Computed values

crystal, space group, case, functional, room-temperature resistivity [micro-ohm cm], lab value
ZnTa2C, "R-3m, No. 166", -, r2SCAN meta-GGA, 31.0, -
Mg2B, R-3m, -, DFT (PBEsol), 6.8, -
fluorite-type LuH2, Fm-3m, +3% shear strain between [001] and [110], r2SCAN meta-GGA, 13.8, "unstrained LuH2 (cubic fluorite, Fm-3m): resistivity = 9.3 μΩ cm (295 K, four-probe resistivity)"
Hf2GeAs3, P-4m2, -, DFT (PBEsol), 32.8, -